DFT results

Crystal, Space group, System, Method, Average volume per atom [A^3/atom], expt.
thorium diantimonide, P4/nmm, -, r2SCAN+rVV10, 29.4, volume 28.97 Å³/atom (diffraction)
Ba(N₃)F, P6₃/mmc, -, PBEsol, 19.1, -
LiMgAsO4, Pnma, -, r2SCAN+rVV10, 10.6, -
Pb2V2O7, P-1, -, r2SCAN+rVV10, 13.6, Pb2V2O7 (P21/c): volume 14.87 Å³/atom (diffraction)
KCuSe, P6₃/mmc, -, r2SCAN+rVV10, 23.5, volume 24.06 Å³/atom (diffraction)
TlBi, Cmcm, -, r2SCAN+rVV10, 33.6, -
HgTl₃Bi, Cmmm, -, r2SCAN+rVV10, 29.1, -
Ba2BiN, Cmcm, -, r2SCAN+rVV10, 30.4, -
Mg₃NF₃, Pm3̄m, -, r2SCAN, 10.6, volume 10.71 Å³/atom (diffraction)
lanthanum tetrahydride, I4/mmm, -, r2SCAN+rVV10, 9.2, -
Ca3LuPd4, Im-3m, -, r2SCAN, 20.9, -
ThZnSbP, P3m1, -, HSE06, 27.7, -
TlCuO, Cmcm, -, r2SCAN+rVV10, 18.0, -
Sn₂Sb₂Se₅, C2/m, -, r2SCAN+rVV10, 28.0, -
WOSCl₆, C2, -, r2SCAN, 26.7, -
laurionite-type lead hydroxyiodide, -, -, r2SCAN+rVV10, 21.4, volume 21.56 Å³/atom (diffraction)
yttrium calcium oxyborate, Cm, -, r2SCAN, 12.4, -
GdOsH8, I4mm, -, r2SCAN, 8.3, -
Be2GeO4, R-3, -, r2SCAN, 9.4, -
LiRhAs, Pnma, -, r2SCAN, 15.4, -
RbSc₃Te₅, C2/m, non-spin-polarized, r2SCAN+rVV10, 32.2, -
NiCuZn, I4mm, -, PBEsol, 11.5, -
KLiO, P2₁3, -, r2SCAN+rVV10, 13.4, -
CsScF₃, P6₃/mmc, -, r2SCAN+rVV10, 18.3, -
LiNiZnSb, F-43m, -, r2SCAN, 14.6, -
SrCaZnBiAs, Cmc21, -, HSE06, 28.6, -
SrAlHO₂, Ima2, -, r2SCANh, 11.0, -
K3NaBe2F8, P-3m1, -, r2SCAN, 13.7, -
LiB5C, P212121, -, r2SCAN+rVV10, 9.4, -
HfOsTe, F-43m, -, rev-vdW-DF2, 20.9, -
ZrMoC₂, P6₃/mmc, non-spin-polarized, r2SCAN, 11.4, -
ThAu₂P₂, P3̄m1, -, r2SCAN, 20.8, -